Computed values

Crystal  Space group  System  experimental value  Functional  Remark  Result
Hg$_3$Ti$_7$C$_6$  P$\bar{3}$m1, No. 164  -  -  DFT (r2SCAN)  -  density 8.22 g/cm³; energy above competing phases 19 meV/atom; cohesive energy 5.76 eV/atom; states at Fermi level 0.26 per eV per atom
Nb$_4$O$_{11}$  P1, No. 1  -  -  DFT (r2SCAN)  -  bulk modulus 117 GPa
orthorhombic TiLa$_2$O$_5$  -  (010) surface  -  DFT (r2SCAN)  -  surface energy 0.8 J/m²
V$_2$TiO$_7$  C2/c, No. 15  -  -  DFT (r2SCAN)  -  density 2.41 g/cm³; energy above competing phases 22 meV/atom; cohesive energy 6.12 eV/atom
TiW7Se8S8  P3m1  -  -  hybrid DFT (HSE06)  -  calculated band gap 0.0 eV
Au$_3$CuHf$_4$  Pmm2, No. 25  -  -  DFT (r2SCAN)  the magnetic order is undecided  largest atomic moment 0.32 μB; magnetisation 0.18 T; size of the spin polarisation at Fermi level 54 %; lead of parallel spins over the best other order 3 meV per magnetic atom
Sr$_4$Ba$_3$O$_7$  Immm, No. 71  -  -  DFT (r2SCAN)  -  volume 19 Å³ per atom
W3BC  Cmcm  -  -  DFT (r2SCAN)  -  net magnetic moment 0.0 μB per atom
La2WO6  P321  -  -  r2SCAN+U  -  mean surface energy of the equilibrium shape 0.81 J/m²; share of the equilibrium shape on its main form of face 76 %; flatness of the equilibrium shape 1.06; elongation of the equilibrium shape 1; sphericity of the equilibrium shape 0.93; formation energy of a 5 nm particle -3.159 eV per atom
RuPrGe$_2$  Cmcm, No. 63  (001) surface  -  DFT (r2SCAN)  -  surface energy 1.1 J/m²
Mg$_2$B$_3$C$_3$  P6$_3$/mcm, No. 193  compare: mixture  -  BEEF-vdW  -  formation energy in BEEF-vdW -0.064 eV per atom; spread of the formation energy over BEEF-vdW's ensemble 0.125 eV per atom; spread of the energy above the mixture of its competing phases 30 meV per atom; share of the ensemble in which it lies below the mixture of its competing phases 0.00 %
Al5Ge  Cmmm  -  -  DFT (r2SCAN)  -  density 3.54 g/cm³; energy above competing phases 105 meV/atom; cohesive energy 3.54 eV/atom; states at Fermi level 0.37 per eV per atom
Ti3W3Re3Pd  P4/mmm  -  -  DFT (r2SCAN)  -  formation energy -0.3 eV per atom
GaIn$_2$Ni$_2$  P$\bar{3}$m1, No. 164  (11$\bar{2}$0) surface, nonmagnetic calculation  -  DFT (PBEsol)  -  work function 4.5 eV
CdNaKTe$_2$  Cmc2$_1$, No. 36  H interstitial defect  -  r2SCAN+rVV10  -  binding energy of one added H atom -1.78 eV; volume that one added H atom takes up 0.3 Å³
LiBaMgAlGeN4  I-4  -  -  PBEsol, at the ground state's structure  -  estimated depth of Ce³⁺'s 5d level below the conduction band 0.79 eV
Ca2Hf3O8  C2/m  -  -  an estimate of Ce³⁺'s light (PBEsol ΔSCF and a learned potential's force constants, scaled to measurement)  -  estimated energy of Ce³⁺'s 5d-4f emission 3.26 eV
NaNO$_3$  P2$_1$/m, No. 11  (110) surface  -  r2SCAN+rVV10  -  ionization potential 7.0 eV
MnTe  F$\bar{4}$3m, No. 216  -  MnTe (P63/mmc): formation enthalpy = -111.3 kJ/mol (powder, 298 K, calorimetry)  r2SCAN+rVV10  -  formation energy -0.5 eV per atom
MnWB  Pnma, No. 62  elements: metals  -  DFT (r2SCAN)  -  energy of the cheapest swap of two unlike atoms 1.85 eV
ZnGe$_2$I$_6$  P$\bar{3}$m1, No. 164  start: r²SCAN  -  GW (G₀W₀@r2SCAN)  -  calculated band gap 2.7 eV
Li2NiCoO4  P-1  -  -  r2SCAN+U  -  energy above competing phases 7 meV/atom
Zr$_3$N  R$\bar{3}$c, No. 167  (11$\bar{2}$3) surface  -  DFT (r2SCAN)  -  work function 3.7 eV
BiHg$_2$K$_{12}$Te$_5$  R$\bar{3}$m, No. 166  -  -  r2SCAN+rVV10  -  volume 41 Å³ per atom
SnAlZr$_6$  P$\bar{6}$m2, No. 187  -  -  DFT (r2SCAN)  -  shear modulus 32 GPa; Young's modulus 86 GPa
Ti$_3$Ba$_2$O$_8$  Pmmn, No. 59  -  -  hybrid DFT (HSE06)  -  calculated band gap 3.9 eV
Ni$_2$Mg$_3$  P4$_1$32, No. 213  (310) surface, nonmagnetic calculation  -  DFT (r2SCAN)  perhaps lowered by a distortion  surface energy 1.1 J/m²
InRe$_2$Hf$_3$  P4/mmm, No. 123  -  -  DFT (r2SCAN)  -  volume 19 Å³ per atom
OsCr$_7$Pb$_8$O$_{32}$  P1, No. 1  -  -  DFT (r2SCAN)  -  net magnetic moment 0.0 μB per atom
Sr3Ni4  R-3m  (0001) surface  -  RPBE  on (0001), next to Sr  barrier to splitting gaseous H2 in RPBE 0.44 eV; transition-state energy for splitting H2 in RPBE 0.44 eV; energy of H2's fragments side by side in RPBE -0.79 eV
NiAs-type MgTe  P63/mmc  -  MgTe (zincblende, F-43m): band gap = 3.4 eV (direct, low temperature)  evGW0  -  calculated band gap 2.1 eV
Hf$_2$ThO$_6$  P2$_1$/c, No. 14  -  -  hybrid DFT (HSE06)  without LO-TO splitting  highest zone-center phonon frequency 759 cm⁻¹